Calculated properties

At the DFT-PBEsol level, YIn3 in Pm-3m (at 10 GPa) shows a computed band gap of 0.0 eV. In the lab, YIn3 (Pm-3m) at ambient pressure shows a band gap of 0 eV (a metal, no gap). According to rVV10, SnSiGe2 in P3m1 (+3% biaxial strain in the (0001) plane) has a volume of 28 Å³/atom. At the MACE-MPA-0 (machine-learned potential) level, GaAl3P3As in R3m (+2.4% uniaxial strain along [0001], other dimensions held) shows an energy relative to the unstrained cell of 6.265 meV/atom and a uniaxial stress, positive in tension of 3.862 GPa. According to PBE+D3(BJ), Re2SSe3 in P3m1 has a density of 9.690 g/cm³, a mean distance to the nearest neighbour of 2.480 Å, a lattice constant a of 3.170 Å, a lattice constant c of 12.63 Å and a mean distance from the Re site to its 6 nearest neighbours of 2.500 Å. At the DFT (LDA) level, ordered Al₀.₇₅In₀.₂₅N in Pm3̄m (P = 3 GPa) (remark: without LO-TO splitting) shows a highest zone-center phonon frequency of 767 cm-1. According to rigid-ion Morse (force field), the barium strontium titanium oxide Ba₂SrTi₃O₉ in Amm2 (remark: doubtful) has a volume of 13 Å³/atom. According to PBE0, CdHgSeTe in R3m has a computed smallest direct gap of 0.888 eV. According to DFT-PBEsol, intermetallic NbMo in Cmmm has a longest distance from Nb to its first shell of neighbours of 2.779 Å. At the DFT-PBE level, MnP-type FeP in Pnma (-3% equibiaxial strain in (010), other strain components zero) (remark: doubtful) shows a density of states within about 0.2 eV of the Fermi level of 0.328 states/eV per atom and an energy relative to the unstrained cell of 37.52 meV/atom. According to DFT (LDA), In₂Ge₄O₁₁ in P1̄ (remark: doubtful) has a hole mass (harmonic mean over directions) of 5.490 m_e. According to DFT-PBEsol, BSb in F-43m (remark: without LO-TO splitting) has a highest zone-center phonon frequency of 595 cm-1. According to PBE0@PBE, AgI in Fm-3m has a computed band gap of 2.2 eV. Experiment gives AgI (cubic) a band gap of 2.8 eV. According to DFT-PBEsol, a two-dimensional (2D) nanosheet of rhodium oxide RhO₂ (in-plane strain: -1%, biaxial) has a mean distance to the nearest neighbour of 1.976 Å, a height between the outermost atoms of 1.872 Å, a shortest distance from O to its first shell of neighbours of 1.976 Å and a longest distance from O to its first shell of neighbours of 1.976 Å. At the HSE06@PBE level, Cs₃Sb₂I₉ in P3̄m1 (+2.4% equibiaxial strain in (0001), other strain components zero) shows a computed smallest direct gap of 2.107 eV. According to DFT-PBE, Cs2SnBr2I4 in Imm2 (+0.8% uniaxial strain along [001]) has an energy relative to the unstrained cell of 0.073 meV/atom and a uniaxial stress, positive in tension of 0.071 GPa. According to DFT-PBE, B2 TiCu in Pm-3m has a largest spin moment on one atom of 0.535 μB. According to DFT-PBEsol, a two-dimensional (2D) nanosheet of ordered W₀.₅Mo₀.₅Se₂ (in-plane strain: +1%, biaxial) has a computed smallest direct gap of 1.481 eV. At the GFN1-xTB (tight binding) level, CaF2-type NiSi₂ (uniaxial ε_[001] = -4.5%, ε_⊥ = 0) shows an energy relative to the unstrained cell of 11.90 meV/atom and a uniaxial stress, positive in tension of -5.988 GPa. At the DFT-PBEsol level, ZrAl3-type Pd3Tl in I4/mmm shows a lattice constant a of 4.101 Å, a lattice constant c of 15.33 Å, a density of 13.49 g/cm³, a mean distance to the nearest neighbour of 2.803 Å, a shortest distance from Pd to its first shell of neighbours of 2.799 Å and a longest distance from Pd to its first shell of neighbours of 2.900 Å. Measurements on it find a = 4.117, c = 15.274 Å (D023). At the DFT-PBEsol level, WSiC₂ in P3m1 shows a formation energy of 0.2 eV/atom. At the HSE06@PBE level, the hafnium tin oxide HfSn₃O₈ in Pmmm shows a computed band gap of 3.4 eV. According to r2SCAN+D3(BJ), Hf₃S₂Se₃Te in P3m1 (+1.2% equibiaxial strain in (0001)) has an energy relative to the unstrained cell of 2.992 meV/atom and a mean in-plane stress, positive in tension of 1.681 GPa. At the LAK level, ordered Zr₀.₅Ti₀.₅N in P6̄m2 (remark: doubtful: it includes the strain energy of another functional's geometry) shows a formation energy of -1.4 eV/atom. According to DFT-PBEsol, ordered Sn₀.₃₇₅Ge₀.₆₂₅ in P3m1 (+0.5% equibiaxial strain in (0001)) has an energy relative to the unstrained cell of 0.379 meV/atom and a mean in-plane stress, positive in tension of 0.585 GPa.